First-principles data

compound; symmetry; method; bulk modulus B0 [GPa]; observed
MgHf7O6N6; Pa-3; r²SCAN; 214; -
MgAl2O4; Cmcm; r²SCAN; 218; bulk modulus = 219 GPa (powder, synchrotron X-ray diffraction in a diamond anvil cell)
AgPS3; C2/m; r²SCAN+rVV10; 27; -
LiLa2CuO2Se2; P4/nmm; r²SCAN; 72; -
ordered Ta0.5Nb0.5Si2; P6222; r²SCAN+rVV10; 193; -
Sc6Hf2C7; Fm-3m; r²SCAN; 158; -
HfSb2; Cmcm; r²SCAN+rVV10; 71; -
(SF6)(F2); P-1; r²SCAN+rVV10; 10; -